Simulation summary

compound & space group & case & functional & remark & result & lab value \\
\hline
tricobalt nitride (Co3N) & No. 182 & ε_biax = +0.8% in the (10-10) plane & PBEsol+DMFT & - & computed bandgap 0.00 eV & - \\
Ti4O5 (titanium oxide) & No. 87 & uniaxial strain ε = +1% along [001] & HSE12s & - & density of states N(E) averaged over approximately EF ± 0.2 eV 0.192 states/eV per atom; strain energy 1.403 meV/atom; uniaxial stress (tension positive) 4.659 GPa & - \\
BaLiZnAl intermetallic & No. 160 & at the lattice parameters of BaCuZnAl & DFT (PBEsol) & - & computed bandgap 0.00 eV & - \\
ordered W1.5Mo1.5Ni & No. 99 & - & EAM (force field) & - & Voigt–Reuss–Hill shear modulus 36.76 GPa; VRH-averaged elastic modulus E 100.3 GPa; second-order elastic constant C11 140.8 GPa; second-order elastic constant C12 115.4 GPa; second-order elastic constant C13 113.8 GPa; second-order elastic constant C33 137.4 GPa & - \\
Au2InAlSSe3 & No. 1 & - & HSE06 hybrid DFT & - & formation enthalpy -0.57 eV/atom & - \\
TiC & P-6m2 & - & SCAN & - & computed bandgap 0.00 eV & - \\
vanadium(III) chloride (VCl3) & - & nanosheet & DFT-LDA & - & total magnetic moment per atom 0.50 μ_B/atom & - \\
B6NP5 & No. 25 & ε_biax = -3% in the (001) plane & DFT (PBEsol) & - & me* 0.37 m0 & - \\
CoPd2 intermetallic & No. 63 & - & DFT (PBEsol) & - & volumetric mass density 11.23 g/cm^3; average nearest-neighbor distance 2.607 Å; lattice parameter along the a axis 3.744 Å; length of lattice vector b 11.31 Å; unit-cell parameter c 3.796 Å; average of the 12 shortest interatomic distances from the Pd site 2.673 Å & - \\
lutetium polonide (LuPo) & No. 194 & - & DFT (PBEsol) & - & bulk modulus B 57 GPa & - \\
Cs2AgIrCl6 & Fm-3m & - & HSE06 hybrid DFT & - & lattice parameter along the a axis 10.30 Å; volumetric mass density 4.734 g/cm^3; average nearest-neighbor distance 2.668 Å & - \\
Cd3Pb4S3Se4 & No. 160 & - & MACE-MPA-0 (machine-learned potential) & - & formation enthalpy -0.51 eV/atom & - \\
TaRe2S2Se4 & No. 156 & - & DFT-LDA & - & computed bandgap 0.00 eV & - \\
Ni2AgCu6Sn3 intermetallic & No. 44 & - & SevenNet-0 (machine-learned potential) & - & bulk modulus B 126 GPa & - \\
Hf3Ta2WN6 (hafnium tantalum tungsten nitride) & No. 156 & uniaxial strain ε = +3% along [11-20] & PET-MAD-S 1.6 (machine-learned potential) & - & volume per atom 11.1 Å3/atom & - \\
In4Ga2N3As3 & No. 156 & - & PET-OMat-S (machine-learned potential) & - & wavenumber of the lowest-lying optical phonon at the Brillouin zone centre (negative if imaginary) 28.18 cm^-1 & - \\
α-PbO2-type tin dioxide & - & ε_biax = -1.5% in the (100) plane & SCAN & - & volume per atom 11.7 Å3/atom & unstrained SnO2 (P42/mnm): volume 11.92 Å³/atom (diffraction) \\
La2TiN2Te2 & No. 139 & - & r2SCAN meta-GGA & - & computed Eg^dir 0.172 eV & - \\
MgSc2Te4 (magnesium scandium telluride) & No. 166 & - & r²SCAN+D3(BJ) & - & volume per atom 28.8 Å3/atom & - \\
NaLi2CrO4 (sodium lithium chromium oxide) & No. 121 & - & RPA@r²SCAN & - & formation enthalpy -2.07 eV/atom & - \\
W3MoO12 & Cm & - & DFT-LDA & doubtful & hole effective mass (harmonic mean over directions) 1.596 m0 & - \\
Ti2WPt3 intermetallic & No. 156 & under an applied pressure of 12 GPa & r²SCAN-L & doubtful: the average over energy may be far from the value at the Fermi level itself, and can even change the other way & density of states N(E) averaged over approximately EF ± 0.2 eV 0.855 states/eV per atom & - \\
LiMoPO & No. 51 & - & DFT (PBEsol) & - & formation enthalpy -1.13 eV/atom & - \\
PtCo2PdNi4 & Pmmm & - & DFT (PBEsol) & - & formation enthalpy 0.00 eV/atom & - \\